DFT results

MgHg3TeSe3 (Cm, monoclinic) | r2SCANh | calculated energy gap 0.74 eV
CdCo3Ge2 (P6/mmm, hexagonal) | PBEsol+SOC | calculated energy gap 0.00 eV
SrMg2Zn2 (C2/m, monoclinic) | HSE06 hybrid DFT | calculated energy gap 0.00 eV
SiSTe (P21/c) | r2SCAN+rVV10 | calculated energy gap 2.15 eV
CdZrGeO5 (C2/c) | HISS | calculated energy gap 5.42 eV
ZrGe5N8 (R-3m, rhombohedral) | DD-RSH-CAM | calculated energy gap 2.36 eV
Ta3MoN2 (P3m1, trigonal) | optPBE-vdW | calculated energy gap 0.00 eV
Cd4ZnS4Se (R3m), +1.2% biaxial strain in the (0001) plane | rev-vdW-DF2 | calculated energy gap 0.83 eV
K2NaI2Br (Immm) | DD-PBE0 | calculated energy gap 6.37 eV
Sr2Cu2MgO2Se2 (I4/mmm, tetragonal) | MN15 | calculated energy gap 4.12 eV
Fr2AsIBr4 (I4mm), on the lattice of Fr2PIBr4 | DFT (PBEsol) | calculated energy gap 2.33 eV
MnCr2SnO6 (R3, rhombohedral) | HSE06 hybrid DFT | calculated energy gap 3.42 eV
AgZn2AlO4 (I-42m, tetragonal) | DFT-LDA | calculated energy gap 0.28 eV
Mn2B (dimanganese boride) (I4/mcm, tetragonal), -1% biaxial strain in the (100) plane | PBEsol+DMFT | calculated energy gap 0.00 eV [measured: unstrained Mn2B (phase not stated): band gap 0 eV (a metal, no gap)]
ScKTe2 (P-3m1, trigonal) | evGW@r2SCAN | calculated energy gap 2.80 eV
Mg3ZnO4 (Cmmm, orthorhombic), +3.6% biaxial strain in the (001) plane | r2SCAN meta-GGA | calculated energy gap 3.63 eV
KAs4O6Br (P6/mmm, hexagonal), on the lattice of KAs4O6Cl | DFT (PBEsol) | calculated energy gap 3.04 eV
GdTeCl (P4/nmm, tetragonal) | rMS-RPBEl | calculated energy gap 0.48 eV
SnO2 (tin(IV) oxide) (P3221, trigonal) | DFT-LDA | calculated energy gap 1.74 eV [measured: SnO2 (rutile, P42/mnm): band gap 3.8 eV (powder, UV-vis-NIR diffuse reflectance)]
scheelite-type barium molybdate(VI) (I41/a, tetragonal) | HSE06 hybrid DFT | calculated energy gap 5.71 eV [measured: optical gap 4.5 eV (scheelite, powder, ball-milled 5 h at 500 rpm, crystallite size 24 nm, UV-Vis absorption)]
Na2AsF5 (I4mm, tetragonal) | GW (G0W0 from LDA) | calculated energy gap 8.35 eV
K2HOCl (P21/m, monoclinic), +2% uniaxial strain along [001] | sX-LDA | calculated energy gap 5.00 eV
Mg4Zn2In (R-3m, rhombohedral), on the lattice of Mg4Au2In | r2SCAN meta-GGA | calculated energy gap 0.00 eV
Al3NAs2 (I-4m2, tetragonal) | evGW0@r2SCAN | calculated energy gap 1.23 eV
δ-AuSn (P63/mmc), -0.5% uniaxial strain along [0001] | HSE12 | calculated energy gap 0.00 eV [measured: unstrained AuSn (B8_1, P63/mmc): band gap 0 eV (a metal, no gap)]
Ge2SeTe (R3m, rhombohedral) | LDA (VWN) | calculated energy gap 0.25 eV
Mo4N3 (Cmmm, orthorhombic) | r2SCAN meta-GGA | calculated energy gap 0.00 eV
In2Ga2BAs5 (I-4m2, tetragonal), +4.5% uniaxial strain along [110], other dimensions held | HSE06 hybrid DFT | calculated energy gap 0.27 eV
Ga4AlAs5 (R3m) | DFT-LDA | calculated energy gap 0.47 eV [measured: Al0.2Ga0.8As (alloy, F-43m): band gap 1.7 eV (film, host layers of quantum well solar cell)]
Ba (Im-3m), -3% biaxial strain in the (001) plane | r2SCAN+D3(BJ)-ATM | calculated energy gap 0.00 eV [measured: unstrained Ba (Im-3m): band gap 0 eV (a metal, no gap)]
CaScCuTe3 (P21/m, monoclinic) | HISS+SOC | calculated energy gap 1.05 eV
InAl2NAs2 (P3m1, trigonal), -0.5% biaxial strain in the (0001) plane | r2SCANh (remark: doubtful: the k-mesh, or the interpolation on it, may be too coarse) | calculated energy gap 0.19 eV